Within PBE, Zr₃La₄O₁₂ (P1) is found to have a ρ of 5.93 g cm⁻³ and a cohesive energy (E_coh) of 7.27 eV/atom.
Within HSE06, silver pertechnetate (I4̄2m) is found to have a calculated band gap Eg of 2.21 eV.
Within r2SCAN, BiRh₂BaSb (I4mm) is found to have a net magnetization of 0.00 Bohr magnetons per atom.
iron(II) fluoride (C2/m) (transition: Curie) was studied in r²SCAN+U+rVV10 fit to orders, mean field, where its mean-field TC from exchange constants fitted to the energies of magnetic configurations equals 92 K.
Experimentally, YF3 (orthorhombic YF3 type, Pnma) has a density of 5.069 g/cm³ (X-ray density, X-ray diffraction). YF3 (P63/mmc) was studied in HSE06, where its calculated smallest direct gap equals 9.87 eV, its ρ equals 5.22 g cm⁻³ and its energy relative to the most stable decomposition products equals 78 meV atom⁻¹.
HfFeCsTe₄ (Cm) was studied in r2SCAN, where its maximum atomic magnetic moment μ_max equals 3.43 Bohr magnetons, its saturation magnetisation μ_0M_s equals 0.00 T and its ferromagnetic stabilization energy relative to the lowest competing magnetic order equals -215 meV per magnetic atom.
AlAcCl6 (P21/m) was studied in HSE06, where its calculated smallest direct gap equals 6.36 eV.
Within PBE, half-Heusler MgAuSn (F-43m) is found to have an elastic shear modulus of 26 GPa and a Young modulus of 68 GPa.
IrLuF₆ (R3̄) was studied in r²SCAN+rVV10, where its net magnetization equals 0.00 Bohr magnetons per atom.
AlMg₂NaTe₄ (Pmn2₁) was studied in HSEsol, where its volume per atom equals 33.5 A^3/atom.
Within PBE, CrCd₂SbO₆ (P2₁/c) is found to have a ρ of 7.04 g cm⁻³, an energy relative to the most stable decomposition products of 44 meV atom⁻¹ and a cohesive energy (E_coh) of 4.08 eV/atom.
Experiment gives AgNbO3 (Pbcm) a band gap of 2.8 eV (polycrystal, UV-vis absorption). silver niobate (Pm3̄m) was studied in G0W0 from r²SCAN, where its smallest direct quasiparticle gap from G0W0 on top of r2SCAN equals 3.16 eV and its difference between the direct and fundamental band gaps (G0W0 from r2SCAN) equals 0.43 eV.